Simulation summary

GGA-PBEsol predicts that rock-salt TiC [Fm-3m] (+0.75% biaxial strain in the (001) plane) has a density of states within about 0.2 eV of the Fermi level of 0.151 states/eV per atom, a mean Fermi velocity of 5.616 10⁵ m/s, an energy relative to the unstrained cell of 2.000 meV/atom and a mean in-plane stress, positive in tension of 4.402 GPa.
HSE06@PBE predicts that Al₂PAs [P3m1] (+2% biaxial strain in the (0001) plane) has a theoretical band gap of 2.28 eV.
AM05 predicts that β-Y₂Si₂O₇ [C2/m] has a volume of 13.0 Å³ per atom. In experiments on it, the volume is 12.92 Å³/atom (280 K, diffraction).
GGA-PBE predicts that Cd₂SeTe [R3m] (+2.4% biaxial strain in the (0001) plane) (remark: without LO-TO splitting) has a highest zone-center phonon of 161 cm⁻¹.